Computed values

According to DFT-PBE, Rb3NbO8 [I-42m, No. 121] (-1.5% biaxial strain in the (100) plane) has a computed minimum direct band gap of 2.993 eV.

According to SCAN, Cu2ZnHfSe4 [I-42m] (remark: doubtful: it includes the strain energy of another functional's geometry) has a ΔH_f of -0.69 eV per atom.

At the rVV10 level, MoReTe4 [P-6m2] shows a cell parameter a of 3.672 Å, a lattice constant c of 13.88 Å, a ρ of 8.118 g/cm3 and an average nearest-neighbor distance of 2.758 Å.

At the DFT-PBE level, MgZn4O5 [R3m, No. 160] shows a ΔH_f of -1.67 eV per atom.

At the DFT-PBEsol level, Cs2CuAsBr6 [Fm-3m, No. 225] (remark: doubtful: the gap is so narrow that the bands may be inverted) shows a direction-averaged hole mass m_h (harmonic mean) of 0.345 mₑ.

At the DFT-PBE level, SrFeOTe [Cmcm, No. 63] shows a net magnetic moment μ of 0.78 Bohr magnetons per atom.

Experimentally, VO2 (low-temperature phase, P21/c) has a highest zone-centre phonon of 710 cm⁻¹ (infrared-active, E perpendicular to a_m, infrared spectroscopy). At the DFT-PBEsol level, rutile VO2 (remark: without LO-TO splitting) shows a highest phonon wavenumber at q = 0 (without LO–TO splitting) of 696 1/cm.

Measurements on FeRh (Pm-3m) find a volume of 13.41 Å³/atom (diffraction). At the optB88-vdW level, CsCl-type FeRh shows a volume per atom of 13.5 Å^3/atom.

At the DFT-PBEsol level, ZrTiSi2O8 [P321] (P321 order with 0% unlike pairs) (remark: doubtful: it includes the strain energy of another functional's geometry) shows a ΔH_f of -2.89 eV per atom.

According to DFT-PBEsol, ZnTe [P63/mmc, No. 194] (on the lattice of MnTe) has an average nearest-neighbor distance of 2.781 Å and an average Zn-site bond length (8 nearest neighbors) of 2.866 Å.

At the PBE+D4 level, CaLiO2 [P4/mmm, No. 123] shows a ΔH_f of -2.02 eV per atom.

According to DFT (LDA), Li8NbO6 [R-3, No. 148] has a volume per atom of 8.4 Å^3/atom.

According to DFT-PBEsol, Ba2ScNbO6 [P4/mmm, No. 123] has a volume per atom of 13.9 Å^3/atom.

At the DFT-HSE06 level, ScIn2GaO6 [R3, No. 146] (-1.6% uniaxial strain along [11-20]) shows a computed minimum direct band gap of 4.424 eV.

Experimentally, Fe (Im-3m) has a shear modulus of 81.4 GPa (α), a Young's modulus of 210 GPa (99% Fe) and a C11 of 230 GPa (α, single crystal, 298 K). According to DFT-r2SCAN, bcc Fe [Im-3m] has a N(E) within ~0.2 eV of E_F of 0.751 states/eV per atom, a mean Fermi speed of 4.446 10⁵ m/s, a spin polarisation of the electronic states near the Fermi level of -67.66 %, a Voigt–Reuss–Hill shear modulus of 64.97 GPa, a Young's modulus (Voigt–Reuss–Hill average) of 174.5 GPa and a single-crystal elastic constant C11 of 230.2 GPa.

As measured, CeO2 (Fm-3m) has a volume of 13.20 Å³/atom (diffraction). According to PET-OMat-S (machine-learned potential), ceria (CeO2) [Fm-3m, No. 225] has a volume per atom of 13.6 Å^3/atom.

Measurements on InSb (zincblende, F-43m) find a highest zone-centre phonon of 179.6 cm⁻¹ (300 K, polarized micro-Raman). At the PBE+D3 level, wurtzite InSb (remark: without LO-TO splitting) shows a highest phonon wavenumber at q = 0 (without LO–TO splitting) of 174 1/cm.

According to DFT-PBE, SnSi5Ge6 [P-4m2, No. 115] (+1.12% shear strain between [110] and [001]) has a computed minimum direct band gap of 0.333 eV.

At the DFT-PBEsol level, rutile SnO2 [P42/mnm] (-1.5% uniaxial strain along [001]) shows a strain energy E_s of 2.715 meV/atom and an applied uniaxial stress (σ > 0 for tension) of -4.644 GPa.

At the GFN1-xTB (tight binding) level, TiSi4C5 [R3m, No. 160] shows a computed energy band gap of 0.48 eV.

According to rigid-ion Morse (force field), orthorhombic perovskite SrZrO3 [Pnma, No. 62] (-3% uniaxial strain along [010]) has a strain energy E_s of 12.03 meV/atom and an applied uniaxial stress (σ > 0 for tension) of -9.461 GPa.

According to DFT-PBEsol, W3Mo2Si10 [Fmmm] (+1.5% uniaxial strain along [100]) has a maximum first-shell Mo–neighbour separation r_max of 2.633 Å and a mean transverse strain ε_trans of -0.194 %.

According to rev-vdW-DF2, InGa3N3Sb [P3m1] has a N(E) within ~0.2 eV of E_F of 0.133 states/eV per atom.

At the r²SCAN+rVV10 level, BaCuBi [P63/mmc] (at 1 GPa) shows a computed energy band gap of 0.00 eV.

According to r²SCAN+rVV10, h-BN (at 2 GPa) has a volume change of -4.181 %.

According to DFT-PBE, SrPbZr2O6 [Pmm2, No. 25] (+0.8% biaxial strain in the (010) plane) (remark: doubtful) has a direction-averaged hole mass m_h (harmonic mean) of 1.931 mₑ.

At the r²SCAN+D3(BJ) level, Al4Se3S [P3m1, No. 156] shows a bulk modulus of 32 GPa.

At the DFT-PBEsol level, Al3GaPAs3 [Pmm2] shows a ρ of 3.799 g/cm3, an average nearest-neighbor distance of 2.414 Å, a cell parameter a of 3.974 Å, a lattice parameter b of 7.953 Å, a lattice constant c of 5.620 Å and an average Al-site bond length (4 nearest neighbors) of 2.440 Å.

At the DFT-PBEsol level, CdZnO2 [P3m1, No. 156] shows a volume per atom of 14.0 Å^3/atom.

When K (Im-3m) is measured, the volume is 71.77 Å³/atom (66 K, diffraction). According to PET-OMAD-S (machine-learned potential), K [Im-3m] has a volume per atom of 70.6 Å^3/atom.

At the DFT-r2SCAN level, La2TaSbO8 [Cm, No. 8] (remark: doubtful) shows a direction-averaged hole mass m_h (harmonic mean) of 2.259 mₑ.

According to DFT-PBEsol, In2GaSb3 [Imm2] has a ΔH_f of -0.08 eV per atom.